Calculated properties

We ran HSE06 on monoclinic Sn2OH2 (#12) (lattice parameters set to Sn2OF2 values) and found that its calculated lowest direct bandgap is 0.859 eV. We ran HSE06 on orthorhombic InGa2P3 (#36) ((100) biaxial strain, ε = -2.4%) and found that its calculated lowest direct bandgap is 1.822 eV. When Sc2In3N5 (Imm2) is calculated with DD-r2SCANH, the calculated lowest direct bandgap is 2.215 eV. When monoclinic CdSe (#11) (at 1.5 gigapascals) is calculated with HISS+SOC, the calculated lowest direct bandgap is 1.525 eV. When CdSe (P63mc) at ambient pressure is measured, the band gap is 1.7 eV (bulk). When orthorhombic RbLiH2I4 (#23) is calculated with optB88-vdW, the calculated lowest direct bandgap is 3.720 eV. We ran PBEsol on LiO (C2/m) and found that its calculated lowest direct bandgap is 2.819 eV. Experimentally, LiO (P63/mmc) has an optical gap of 3.0 eV (powder, 295 K, UV/Vis diffuse reflectance). When monoclinic LaYTa2O8 (#3) ((001) biaxial strain, ε = -2.4%) is calculated with HSE06, the calculated lowest direct bandgap is 5.898 eV. When tetragonal YBiO2F2 (#115) is calculated with DD-r2SCANH, the calculated lowest direct bandgap is 5.164 eV and the 50th-percentile optical transition energy is 9.294 eV. When Sr2Mn2OTe2F2 (I4/mmm) (on the lattice of Sr2Mn2OSe2F2) is calculated with HISS, the calculated lowest direct bandgap is 3.024 eV and the largest atomic spin magnetic moment is 4.248 μB. When rhombohedral Ga3AlPAs3 (#160) ((11-20) biaxial strain, ε = +2.4%) is calculated with DD-r2SCANH, the calculated lowest direct bandgap is 1.427 eV. When monoclinic MgZn3Se4 (#6) (lattice parameters set to MgZn3S4 values) is calculated with DSH, the calculated lowest direct bandgap is 3.998 eV. When tetragonal perovskite PbTiO3 is calculated with DD-RSH-CAM, the calculated lowest direct bandgap is 4.310 eV. When AlTe (R3m) is calculated with r2SCAN+D3(BJ), the calculated lowest direct bandgap is 2.230 eV. When trigonal Bi4P2S3 (#164) is calculated with LDA, the calculated lowest direct bandgap is 0.802 eV. When rhombohedral B7P2As3Sb2 (#160) ((11-20) biaxial strain, ε = +1.2%) is calculated with CAM-B3LYP, the calculated lowest direct bandgap is 4.784 eV, the ΔE vs. the undeformed cell is 4.588 meV per atom and the mean in-plane normal stress in the tension-positive convention is 4.208 GPa. When rhombohedral InGa3AlN5 (#160) is calculated with HSE06, the calculated lowest direct bandgap is 1.940 eV. We ran HSE06 on tI16-B2CO (at 5 gigapascals) and found that its calculated lowest direct bandgap is 4.989 eV. We ran RS-DDH on monoclinic Li3PSe3S (#8) and found that its calculated lowest direct bandgap is 3.694 eV. We ran rVV10 on alpha-GeSe (Pnma) (-0.5% uniaxial strain along [010]) and found that its calculated lowest direct bandgap is 0.931 eV. When unstrained GeSe (Pnma) is measured, the smallest direct gap is 1.15 eV (single crystal, room-temperature absorption). We ran M06 on tetragonal Li2HgBr4 (#121) (at 0.5 gigapascals) and found that its calculated lowest direct bandgap is 4.254 eV. When Ba2CaH6 (P-3m1) is calculated with HSE06, the calculated lowest direct bandgap is 3.445 eV. We ran HSE06+D3(BJ) on hexagonal C6N6O3 (#176) and found that its calculated lowest direct bandgap is 3.794 eV, its orientationally averaged effective hole mass (harmonic average) is 5.743 m0, its G_Hill is 4.62 GPa, its E_Hill is 11.75 GPa, its elastic modulus C11 is 16.91 GPa and its elastic modulus C12 is 3.32 GPa. When full-Heusler NbFe2Al (#225) (biaxially strained by +2% in the (110) plane, cell otherwise fixed) is calculated with HSE06, the calculated lowest direct bandgap is 1.021 eV, the ΔE vs. the undeformed cell is 16.78 meV per atom and the mean in-plane normal stress in the tension-positive convention is 10.55 GPa. We ran HISS on 3R-CuGaO2 (+1.6% [0001] uniaxial strain, lateral dimensions fixed) and found that its calculated lowest direct bandgap is 4.673 eV. Experimentally, unstrained CuGaO2 (Pna21) has a band gap of 1.47 eV (powder, diffuse reflectance absorption edge). We ran evGW@r2SCAN on triclinic MgGaAlSeSTe2 (#1) ((010) biaxial strain, ε = +1.5%) and found that its calculated lowest direct bandgap is 3.546 eV. We ran HSE06 on rhombohedral MgCN2 (#166) ((11-20) biaxial strain, ε = -1%) and found that its calculated lowest direct bandgap is 5.889 eV. When trigonal CdZn3SSe3 (#156) (lattice parameters set to MgZn3SSe3 values) is calculated with DD-RSH-CAM, the calculated lowest direct bandgap is 2.479 eV. When cubic ZrPtGe (#216) ((001) biaxial strain, ε = -4.5%) is calculated with HSE06, the calculated lowest direct bandgap is 2.244 eV. We ran HSE06 on ferroelectric NaNO2 and found that its calculated lowest direct bandgap is 4.696 eV. Experiment gives it an optical gap of 3.22 eV (77 K, optical absorption onset). We ran RS-DDH on Ag3VTe4 (P-43m) and found that its calculated lowest direct bandgap is 1.531 eV. When GaAl3N4 (C2/m) (-3% biaxial strain in the (001) plane) is calculated with OFR2, the calculated lowest direct bandgap is 4.067 eV. In the lab, GaAl3N4 (alloy, P63mc) shows a band gap of 5.2 eV (film, doped, 295 K, photoluminescence). We ran HSE06 on orthorhombic Ga3AlN4 (#38) (uniaxially strained by -1.5% along [001]) and found that its calculated lowest direct bandgap is 3.546 eV. As measured, Ga3AlN4 (alloy, P63mc) has a band gap of 3.95 eV (film, 106 nm, 300 K, spectroscopic ellipsometry).